First-principles data

RPBE run on skutterudite RhAs₃ finished: average volume per atom = 20 Å^3/atom; vs measured: volume = 18.86 Å³/atom (diffraction)
AM05 run on γ-AlTi finished: average volume per atom = 16 Å^3/atom